Calculated properties

Y₆InGaN₈ (space group No. 12), +0.8% uniaxial deformation along [010] / LDA / lattice parameter a: 21.46 angstrom / length of lattice vector b: 3.399 angstrom / c lattice constant: 5.819 angstrom / ρ_calc: 6.519 g/cc / mean nearest-neighbour (NN) spacing: 2.328 angstrom / distance from indium to the closest atom in its first coordination shell: 2.299 angstrom
KCr₃O₈ (space group No. 12), spin-unpolarized / PBE / lattice parameter a: 8.988 angstrom / length of lattice vector b: 5.427 angstrom / c lattice constant: 7.743 angstrom / ρ_calc: 2.844 g/cc / mean nearest-neighbour (NN) spacing: 1.787 angstrom [observed: KCr3O8 (C2/m): a = 8.572, b = 5.463, c = 7.623 Å (X-ray powder diffraction, on the paper's own axes)]
Ga8PAs6Sb (space group Pmm2), -2% biaxial strain in the (001) plane / PBEsol / lattice parameter a: 7.896 angstrom / length of lattice vector b: 7.900 angstrom / c lattice constant: 5.771 angstrom / ρ_calc: 5.351 g/cc / mean nearest-neighbour (NN) spacing: 2.419 angstrom / distance from gallium to the closest atom in its first coordination shell: 2.358 angstrom
Sr₂BiNbO₆ (space group No. 123) / PBEsol / lattice parameter a: 4.229 angstrom / c lattice constant: 8.413 angstrom / ρ_calc: 6.325 g/cc / mean nearest-neighbour (NN) spacing: 2.222 angstrom
Mg₂SnGeO₆ (space group No. 146), at a pressure of 8 GPa / PBEsol / lattice parameter a: 5.069 angstrom / c lattice constant: 13.57 angstrom / ρ_calc: 5.543 g/cc / mean nearest-neighbour (NN) spacing: 1.933 angstrom / distance from germanium to the closest atom in its first coordination shell: 1.860 angstrom / first-shell Ge bond distance (max.): 1.957 angstrom
Sc3In2N5 (space group I4/mmm), -2% biaxial strain in the (001) plane / PBEsol / lattice parameter a: 3.149 angstrom / c lattice constant: 23.15 angstrom / ρ_calc: 6.286 g/cc / mean nearest-neighbour (NN) spacing: 2.221 angstrom / distance from scandium to the closest atom in its first coordination shell: 2.209 angstrom / first-shell Sc bond distance (max.): 2.332 angstrom
Pt₂NiAg₂Cu₇ (space group No. 47) / PBEsol / lattice parameter a: 3.614 angstrom / length of lattice vector b: 3.794 angstrom / c lattice constant: 11.20 angstrom / ρ_calc: 11.99 g/cc / mean nearest-neighbour (NN) spacing: 2.560 angstrom / distance from silver to the closest atom in its first coordination shell: 2.578 angstrom
Yb₂SO (space group No. 123), biaxially strained by -1% in the (001) plane / PBE (remark: doubtful) / lattice parameter a: 3.668 angstrom / mean nearest-neighbour (NN) spacing: 2.594 angstrom / distance from oxygen to the closest atom in its first coordination shell: 2.594 angstrom
VO (space group No. 139), at a pressure of 8 GPa / PBE / lattice parameter a: 2.981 angstrom / c lattice constant: 4.206 angstrom / ρ_calc: 5.948 g/cc / mean nearest-neighbour (NN) spacing: 2.103 angstrom / distance from oxygen to the closest atom in its first coordination shell: 2.103 angstrom / first-shell O bond distance (max.): 2.108 angstrom [observed: VO (Fm-3m) at ambient pressure: density = 5.92 g/cm³ (crystal contains vacancies, below X-ray density, mass and volume)]
GaP (space group No. 166), biaxially strained by -2.4% in the (101̄0) plane / PBE / lattice parameter a: 3.896 angstrom / c lattice constant: 18.84 angstrom / ρ_calc: 4.129 g/cc / mean nearest-neighbour (NN) spacing: 2.281 angstrom / distance from gallium to the closest atom in its first coordination shell: 2.371 angstrom / first-shell Ga bond distance (max.): 2.433 angstrom [observed: unstrained GaP (F-43m): density = 4.13 g/cm³ (theoretical density)]
Ca2PbF6 (space group P-3m1), -0.5% biaxial strain in the (11-20) plane / PBE / lattice parameter a: 4.005 angstrom / c lattice constant: 9.787 angstrom / ρ_calc: 4.878 g/cc / mean nearest-neighbour (NN) spacing: 2.377 angstrom / distance from lead to the closest atom in its first coordination shell: 2.517 angstrom / first-shell Pb bond distance (max.): 2.621 angstrom
TaVS₅ (space group No. 10), at a pressure of 6 GPa / PBEsol / lattice parameter a: 4.504 angstrom / length of lattice vector b: 3.744 angstrom / c lattice constant: 14.59 angstrom / ρ_calc: 5.303 g/cc / mean nearest-neighbour (NN) spacing: 2.286 angstrom / distance from vanadium to the closest atom in its first coordination shell: 2.212 angstrom
MnFeNi₆ (space group No. 123), biaxially strained by -0.75% in the (001) plane / PBE / lattice parameter a: 3.532 angstrom / c lattice constant: 7.167 angstrom / ρ_calc: 8.596 g/cc / mean nearest-neighbour (NN) spacing: 2.496 angstrom / distance from nickel to the closest atom in its first coordination shell: 2.495 angstrom / first-shell Ni bond distance (max.): 2.537 angstrom
GaAlSe₃ (space group No. 167) / PBEsol / lattice parameter a: 6.478 angstrom / c lattice constant: 17.78 angstrom / ρ_calc: 5.144 g/cc / mean nearest-neighbour (NN) spacing: 2.396 angstrom
AlSbO₄ (space group No. 154) / PBEsol / lattice parameter a: 5.192 angstrom / c lattice constant: 11.83 angstrom / ρ_calc: 3.838 g/cc / mean nearest-neighbour (NN) spacing: 1.782 angstrom
Ru2RhCo (space group Pmm2), +1% biaxial strain in the (001) plane / PBEsol / lattice parameter a: 2.692 angstrom / length of lattice vector b: 4.205 angstrom / c lattice constant: 4.539 angstrom / ρ_calc: 11.76 g/cc / mean nearest-neighbour (NN) spacing: 2.585 angstrom / distance from cobalt to the closest atom in its first coordination shell: 2.571 angstrom
TiMoC₂ (space group No. 166), at a pressure of 9 GPa / PBE / lattice parameter a: 3.030 angstrom / c lattice constant: 15.00 angstrom / ρ_calc: 7.011 g/cc / mean nearest-neighbour (NN) spacing: 2.144 angstrom / mean Ti-site bond distance (CN = 6): 2.138 angstrom
ordered Sn₀.₅Ge₀.₅Te (space group No. 8), biaxially strained by +1.5% in the (001) plane / PBEsol / lattice parameter a: 7.613 angstrom / length of lattice vector b: 4.357 angstrom / c lattice constant: 7.403 angstrom / ρ_calc: 6.426 g/cc / mean nearest-neighbour (NN) spacing: 2.897 angstrom / distance from tellurium to the closest atom in its first coordination shell: 2.836 angstrom
In₃GaSe₃S (space group No. 156) / PBE+D3(BJ) / lattice parameter a: 3.919 angstrom / c lattice constant: 16.42 angstrom / ρ_calc: 5.194 g/cc / mean nearest-neighbour (NN) spacing: 2.582 angstrom / distance from sulfur to the closest atom in its first coordination shell: 2.542 angstrom / first-shell S bond distance (max.): 2.542 angstrom
Al3GaN4 (space group Pm-3m), at 16 GPa / PBEsol / lattice parameter a: 4.022 angstrom / ρ_calc: 5.274 g/cc / mean nearest-neighbour (NN) spacing: 2.011 angstrom / distance from aluminum to the closest atom in its first coordination shell: 2.011 angstrom / first-shell Al bond distance (max.): 2.011 angstrom / volumetric strain: -5.428 %
ZrTi2Mo2N5 (space group C2/m), -3% biaxial strain in the (001) plane / PBE / lattice parameter a: 9.517 angstrom / length of lattice vector b: 4.190 angstrom / c lattice constant: 6.838 angstrom / ρ_calc: 7.424 g/cc / mean nearest-neighbour (NN) spacing: 2.072 angstrom / distance from molybdenum to the closest atom in its first coordination shell: 2.072 angstrom
Ge₂Sb₂Te₅ (space group No. 8), biaxially strained by +3.6% in the (100) plane / r2SCAN / lattice parameter a: 13.99 angstrom / length of lattice vector b: 6.302 angstrom / c lattice constant: 9.936 angstrom / ρ_calc: 5.705 g/cc / mean nearest-neighbour (NN) spacing: 2.811 angstrom / distance from tellurium to the closest atom in its first coordination shell: 2.710 angstrom [observed: unstrained Ge2Sb2Te5 (phase not stated): density = 6.15 g/cm³ (approximate)]
Ni₄MgGe (space group No. 187), at a pressure of 15 GPa / PBEsol / lattice parameter a: 3.948 angstrom / c lattice constant: 4.832 angstrom / ρ_calc: 8.443 g/cc / mean nearest-neighbour (NN) spacing: 2.317 angstrom / distance from magnesium to the closest atom in its first coordination shell: 2.280 angstrom / first-shell Mg bond distance (max.): 2.586 angstrom
TiSnS₄ (space group No. 74), +0.5% uniaxial deformation along [010] / PBE / lattice parameter a: 6.980 angstrom / length of lattice vector b: 7.472 angstrom / c lattice constant: 10.36 angstrom / ρ_calc: 3.625 g/cc / mean nearest-neighbour (NN) spacing: 2.482 angstrom / distance from titanium to the closest atom in its first coordination shell: 2.443 angstrom